First-principles data

Within GGA-PBEsol, Sc2Al3B3N8 in Pm (at 4 GPa) is found to have an electron effective mass of 1.20 m_e.
Within GGA-PBEsol, MgCdHg2Te4 in Pmm2 is found to have a heat of formation of -0.35 eV atom⁻¹.
Within revPBE, Au (gold) (at 2 GPa) is found to have a density of states within about 0.2 eV of the Fermi energy of 0.279 states/eV per atom and a ⟨v_F⟩ of 13.57 10⁵ m/s.
Within GGA-PBEsol, NbW2Ta in P4mm is found to have a lowest zone-center optical phonon frequency (negative if imaginary) of 120.3 cm-1.
Within WC, WO3 in Pm-3m is found to have an energy relative to the P4/nmm phase of 22.09 meV atom⁻¹.
NbAs (niobium monoarsenide) in I41md was studied in LDA, where its unit cell dimension a equals 3.423 angstrom, its c lattice constant equals 11.54 angstrom, its calculated density equals 8.246 g/cm^3 and its mean NN distance equals 2.591 angstrom. Experiment gives NbAs (I41md) a = 3.454, c = 11.684 Å (tetragonal, powder, 300 K, synchrotron XRD) and a density of 7.93 g/cm³ (tetragonal).
Within HSE06@PBE, SiO2 (silicon(IV) oxide) in Ima2 is found to have a calculated E_g^dir of 7.596 eV. Measurements on SiO2 (P42/mnm) find an optical gap of 8.75 eV (single crystal, 290 K, optical absorption threshold).
YTiFe4 in F-43m was studied in PET-OMat-S (machine-learned potential), where its lowest zone-center optical phonon frequency (negative if imaginary) equals 158.0 cm-1.
TlGaSSe in P3m1 was studied in LDA (remark: doubtful: it includes the strain energy of another functional's geometry), where its heat of formation equals -0.35 eV atom⁻¹.
Within GGA-PBE, MgAl2 in Fmmm is found to have a mean atomic volume of 18.3 Å³/atom.
PbGe5C2 in P3m1 was studied in GFN1-xTB (tight binding), where its mean atomic volume equals 18.9 Å³/atom.
Within PBE+SOC, GaAl2Sb3 in P3m1 (+0.8% biaxial strain in the (10-10) plane) is found to have an elastic strain energy of 1.161 meV atom⁻¹ and a mean in-plane stress σ_∥ (positive = tensile) of 0.769 GPa.
Within PBE+D3(BJ), ZnSn3O4 in P4mm is found to have a unit cell dimension a of 3.871 angstrom, a c lattice constant of 9.182 angstrom, a calculated density of 5.860 g/cm^3 and a mean NN distance of 2.157 angstrom.
Within GGA-PBEsol, TaHfC2 in R-3m is found to have a heat of formation of -0.88 eV atom⁻¹.
NbVN2 in Pmm2 was studied in r²SCAN, where its unit cell dimension a equals 2.769 angstrom, its lattice constant b equals 2.860 angstrom, its c lattice constant equals 4.923 angstrom, its calculated density equals 7.321 g/cm^3 and its mean NN distance equals 2.132 angstrom.
ordered Zr0.75Hf0.25O2 in P4/mmm was studied in LDA, where its heat of formation equals -3.80 eV atom⁻¹.
Within GGA-PBE, ordered Cd0.25Mg0.75O in P3m1 (+3.6% shear strain between [0001] and [11-20]) is found to have an electron effective mass of 0.32 m_e.
Within LDA, MnCo2Pd in P4mm (remark: doubtful: it relaxed to a cell whose proportions differ from the given one's by over 8%) is found to have a net magnetization of 0.45 μB/atom.
LaYAl2O6 in R32 (+3.6% uniaxial strain along [11-20], other dimensions held) was studied in r²SCAN+D3(BJ) (remark: doubtful: the cells may differ in a second way, such as a distortion that only some of them made, so their differences needn't come from the stated change), where its calculated E_g^dir equals 4.823 eV.
PbVN2 in R-3m was studied in PET-OMat-S (machine-learned potential), where its heat of formation equals -0.07 eV atom⁻¹.
Within HSEsol, rutile-type zirconium(IV) oxide in P42/mnm is found to have a calculated energy gap of 5.10 eV. Experiment gives ZrO2 (phase not stated) a band gap of 5.68 eV.
Within PBE0@PBE, NaAgCl2 in P4/mmm (+2.4% biaxial strain in the (110) plane, other dimensions held) is found to have a calculated energy gap of 3.58 eV.
rutile titanium(IV) oxide (-2% biaxial strain in the (001) plane) was studied in GFN1-xTB (tight binding), where its electron effective mass equals 1.08 m_e. As measured, unstrained TiO2 (anatase, I41/amd) has an electron mass of 1 m_e (single crystal).
Within GGA-PBE, PtAgPb in Imma (+0.75% shear strain between [010] and [100]) is found to have a calculated energy gap of 0.00 eV.
Within GGA-PBEsol, MgZnGe2O6 in R3 (-0.8% uniaxial strain along [0001]) is found to have a mean atomic volume of 9.8 Å³/atom.
Within GGA-PBE, ordered W0.5Mo0.5O3 in P4mm (-1% biaxial strain in the (001) plane) is found to have an elastic strain energy of 3.394 meV atom⁻¹ and a mean in-plane stress σ_∥ (positive = tensile) of -3.615 GPa.
LuScAl2O6 in R32 was studied in GGA-PBE, where its heat of formation equals -3.24 eV atom⁻¹.
Within GGA-PBE, Ti4In2SiO in P-3m1 is found to have a DOS(E_F) of 0.808 states/eV per atom.
Sr2CuBiO6 in Fm-3m was studied in GGA-PBEsol, where its heat of formation equals -1.66 eV atom⁻¹.
Ge2GaSbTe5 in Cm was studied in r²SCAN, where its heat of formation equals -0.07 eV atom⁻¹.
wurtzite InP in P63mc was studied in LDA, where its lowest zone-center optical phonon frequency (negative if imaginary) equals 50.49 cm-1.
Within SevenNet-0 (machine-learned potential), rutile vanadium(IV) oxide is found to have a mean atomic volume of 10.4 Å³/atom. As measured, it has a volume of 9.77 Å³/atom (diffraction).